DFT results

When Tl2SnS3 (space group Pnma, no. 62) is calculated with r²SCAN, the mean atomic volume is 27 Å^3/atom. Measurements on Tl2SnS3 (C2/m) find a volume of 27.15 Å³/atom (diffraction). We ran r²SCAN on Sn2P2SeS5 (space group Pc) and found that its mean atomic volume is 25 Å^3/atom. We ran r²SCAN on K4PbO4 (space group P-421c, no. 114) and found that its mean atomic volume is 20 Å^3/atom. In the lab, K4PbO4 (P-1) shows a volume of 20.79 Å³/atom (diffraction). When GdHf2TaB6 (space group Pm, no. 6) is calculated with r²SCAN, the mean atomic volume is 12 Å^3/atom. We ran HSE on lithium cuprate (space group Immm, no. 71) and found that its mean atomic volume is 10 Å^3/atom. When it is measured, the volume is 9.85 Å³/atom (diffraction). We ran GGA-PBE on Nb3Mn3Ge2Sb (space group P-62m, no. 189) and found that its mean atomic volume is 16 Å^3/atom. When HfOF2 (space group I4122) is calculated with r²SCAN+rVV10, the mean atomic volume is 21 Å^3/atom. When Rb2AgFeCl6 (space group C2/m) is calculated with r²SCAN+rVV10, the mean atomic volume is 25 Å^3/atom. When AgAcO2 (space group R-3m, no. 166) is calculated with r²SCAN, the mean atomic volume is 21 Å^3/atom. When Fe7Co7Si2 (space group P-43m) is calculated with r²SCAN, the mean atomic volume is 11 Å^3/atom. We ran r²SCAN+rVV10 on La2ZnSb4 (space group P-4m2, no. 115) and found that its mean atomic volume is 28 Å^3/atom. When CrBr2F2 (space group Cmmm, no. 65) is calculated with r²SCAN+rVV10, the mean atomic volume is 20 Å^3/atom.